{"formula": "Sn4Pt", "sg": "Ccce", "measured": "a = 6.418, b = 11.366, c = 6.384 Å (orthorhombic Sn4Pt, Ccce setting, diffraction refinement, on the paper's own axes)", "xc": "GGA-PBEsol", "a-axis length [angstrom]": 6.416, "unit-cell parameter b [angstrom]": 11.34, "cell length c [angstrom]": 6.410, "ρ [g/cm³]": 9.541, "average distance from each atom to its closest neighbor [angstrom]": 2.784}
{"formula": "trirutile zinc tantalate", "case": "under biaxial strain of +1.5% in the (100) plane, other dimensions fixed", "xc": "GGA-PBEsol", "median energy of optical excitations [eV]": 6.084, "elastic strain energy [meV atom⁻¹]": 6.795, "direction-averaged in-plane stress σip (positive for tension) [GPa]": 6.578}